1. FeCoPdNi (space group P4mm), manganese at the iron position (Mn_Fe), 1 in 8: r²SCAN a-axis lattice constant 2.606 angstrom, cell parameter along the c axis 7.245 angstrom, average bond length at the dopant site (12 nearest neighbors) 2.631 angstrom, relative change in volume per atom 0.969 %
2. Pt4Cu5 (space group I4/mmm): r²SCAN a-axis lattice constant 7.924 angstrom, cell parameter along the c axis 3.799 angstrom, density 15.29 g/cc, mean nearest-neighbor separation 2.568 angstrom, shortest interatomic distance 2.554 angstrom
3. MnCu3Te4 (space group P-43m): r²SCAN a-axis lattice constant 5.833 angstrom
4. L12 FePd3 (space group Pm-3m), iridium at the iron position (Ir_Fe), 1 in 8: r²SCAN a-axis lattice constant 3.866 angstrom, average bond length at the dopant site (12 nearest neighbors) 2.747 angstrom, relative change in volume per atom 0.476 %
5. In2AlPSb2 (space group P3m1), Ga substituting for In (site 3 of 4), 1 in 16: r²SCAN a-axis lattice constant 4.373 angstrom, cell parameter along the c axis 21.55 angstrom, average bond length at the dopant site (4 nearest neighbors) 2.643 angstrom, relative change in volume per atom -0.873 %
6. Y3Cu7Zn2 (space group C2/m), zirconium at the yttrium position (Zr_Y) (16-fold site), 1 in 9: r²SCAN a-axis lattice constant 8.947 angstrom, b 5.165 angstrom, cell parameter along the c axis 8.740 angstrom, average bond length at the dopant site (16 nearest neighbors) 3.040 angstrom, relative change in volume per atom -0.985 %
7. SrCdSbBr (space group R-3m): r2SCAN+D3(BJ) a-axis lattice constant 4.734 angstrom, cell parameter along the c axis 39.46 angstrom
8. post-perovskite magnesium metagermanate (space group Cmcm), indium at the magnesium position (In_Mg), 1 in 6: r²SCAN a-axis lattice constant 2.865 angstrom, b 9.478 angstrom, cell parameter along the c axis 7.008 angstrom, average bond length at the dopant site (8 nearest neighbors) 2.304 angstrom, relative change in volume per atom 4.681 %
9. Pt2Si3 (space group P63/mmc), Fe substituting for Si (6-fold site), 4.17% Fe: r²SCAN a-axis lattice constant 3.906 angstrom, cell parameter along the c axis 12.04 angstrom, average bond length at the dopant site (6 nearest neighbors) 2.676 angstrom, relative change in volume per atom 0.062 %
10. FeIr5 (space group P4/mmm), nickel at the iron position (Ni_Fe), 1 in 8: GGA-PBEsol a-axis lattice constant 2.696 angstrom, cell parameter along the c axis 11.18 angstrom, average bond length at the dopant site (12 nearest neighbors) 2.625 angstrom, relative change in volume per atom -0.024 %
11. KCuS (space group Pnma), tellurium at the sulfur position (Te_S), 1 in 8: HSE06 a-axis lattice constant 10.97 angstrom, b 5.414 angstrom, cell parameter along the c axis 6.339 angstrom, average bond length at the dopant site (2 nearest neighbors) 2.447 angstrom, relative change in volume per atom 3.525 %
12. RbMnO2 (space group P-1), nitrogen at the oxygen position (N_O) (site 4 of 6), 1 in 12: r²SCAN (remark: not the ground state) a-axis lattice constant 6.563 angstrom, b 7.719 angstrom, cell parameter along the c axis 8.490 angstrom, average bond length at the dopant site (2 nearest neighbors) 1.902 angstrom, relative change in volume per atom -0.204 %
13. Ta4Nb5 (space group P-3m1), Mn substituting for Ta (next to 8 Nb), 1 in 16: r²SCAN a-axis lattice constant 4.662 angstrom, cell parameter along the c axis 8.526 angstrom, average bond length at the dopant site (8 nearest neighbors) 2.754 angstrom, relative change in volume per atom -1.040 %
14. AuAgSn2 (space group P21/m): r²SCAN a-axis lattice constant 5.796 angstrom, b 4.194 angstrom, cell parameter along the c axis 7.767 angstrom, density 10.12 g/cc, mean nearest-neighbor separation 2.837 angstrom, β (conventional cell) 109.6 degrees
15. Co6AgCu7 (space group Amm2), Al substituting for Co (site 6 of 6), 16.7% Al: GGA-PBEsol a-axis lattice constant 4.105 angstrom, b 2.567 angstrom, cell parameter along the c axis 30.65 angstrom, average bond length at the dopant site (12 nearest neighbors) 2.533 angstrom, relative change in volume per atom 1.626 %
16. Y9In3N2 (space group P-3m1), lead at the indium position (Pb_In) (site 2 of 2), 1 in 6: r²SCAN a-axis lattice constant 6.843 angstrom, cell parameter along the c axis 8.401 angstrom, average bond length at the dopant site (12 nearest neighbors) 3.434 angstrom, relative change in volume per atom 0.117 %
17. Sn6S5 (space group C2/m): r²SCAN a-axis lattice constant 7.062 angstrom, b 12.85 angstrom, cell parameter along the c axis 6.587 angstrom, density 5.243 g/cc, mean nearest-neighbor separation 2.663 angstrom, β (conventional cell) 112.4 degrees
18. MgZn7S7Te (space group P1): HSE06 a-axis lattice constant 3.926 angstrom, b 7.523 angstrom, cell parameter along the c axis 12.17 angstrom
19. Pt5S4Se6 (space group P3m1): r2SCAN+D3(BJ) a-axis lattice constant 3.656 angstrom, cell parameter along the c axis 25.88 angstrom
20. CrB-type nickel monoboride, sulfur at the boron position (S_B), 1 in 12: r²SCAN a-axis lattice constant 3.031 angstrom, b 7.343 angstrom, cell parameter along the c axis 2.987 angstrom, average bond length at the dopant site (2 nearest neighbors) 1.921 angstrom, relative change in volume per atom 5.252 %
21. Ag3BiSe4 (space group C2/m), sulfur at the selenium position (S_Se) (next to 4 Ag and 2 Bi), 1 in 16: r²SCAN a-axis lattice constant 11.00 angstrom, b 8.064 angstrom, cell parameter along the c axis 4.167 angstrom, average bond length at the dopant site (6 nearest neighbors) 2.789 angstrom, relative change in volume per atom -0.861 %
22. BaCu2O2 (space group I41/amd): r²SCAN a-axis lattice constant 5.725 angstrom, cell parameter along the c axis 10.06 angstrom [experiment: a = 5.722, c = 10.064 Å (diffraction)]
23. Ta3Mn (space group P4/mmm), hafnium at the tantalum position (Hf_Ta) (13-fold site), 1 in 24: r²SCAN a-axis lattice constant 3.126 angstrom, cell parameter along the c axis 6.651 angstrom, average bond length at the dopant site (13 nearest neighbors) 2.917 angstrom, relative change in volume per atom 0.561 %
24. BaMg2TeS2 (space group Immm): HSE06 a-axis lattice constant 4.208 angstrom, b 5.420 angstrom, cell parameter along the c axis 13.81 angstrom, density 3.982 g/cc, mean nearest-neighbor separation 2.700 angstrom, mean separation ⟨d⟩ between sulfur and its 2 closest neighbors 2.486 angstrom